## Mg3BeP2N6 in P1, #1
PBEsol results
volume: 10.0 Å³/atom

## AuCu in Pm-3m
MACE-MPA-0 (machine-learned potential) results
volume: 15.1 Å³/atom
expt.: AuCu (P4/mmm): volume = 14.39 Å³/atom (diffraction)

## BaPdHgIn in R3m, #160
AM05 results
volume: 28.1 Å³/atom

## Dy2O2Se in P-3m1, #164
PBEsol results
volume: 16.8 Å³/atom

## MgLi2SnTe4 in I-4, #82, at 1 GPa
PET-OMAD-S (machine-learned potential) results
volume: 31.0 Å³/atom

## ZrMoS3Te in P3m1, #156
BEEF-vdW results
remark: doubtful
volume: 22.9 Å³/atom

## POFCl2 in P21/c, at 2 GPa
HSE06+D3(BJ) results
volume: 18.7 Å³/atom

## Mg3Pd2PtGa3 in P-62m, #189
r²SCAN results
volume: 16.6 Å³/atom

## ordered Cs0.5Rb0.5InO in Cm, #8
PBEsol results
volume: 25.7 Å³/atom

## ScRuIn in I4mm, #107
PBEsol results
volume: 17.6 Å³/atom

## CrCu4 in C2/m
PBEsol results
volume: 11.3 Å³/atom

## Al2RuCu in Fm-3m, #225
HSE06 results
volume: 13.1 Å³/atom

## ordered In0.375Ga0.625As in P3m1, #156
r²SCAN results
volume: 24.9 Å³/atom

## HfFeIrIn in F-43m, #216, (110) biaxial strain, ε = +2.4%
r2SCAN+rVV10 results
volume: 16.3 Å³/atom

## SO3 (sulfur trioxide) in P2_1/c, #14, (001) biaxial strain, ε = +2.25%
rVV10 results
volume: 13.6 Å³/atom
expt.: unstrained SO3 (P21/c): volume = 13.78 Å³/atom (diffraction)

## HfPdPb in F-43m, #216
r²SCAN results
volume: 21.9 Å³/atom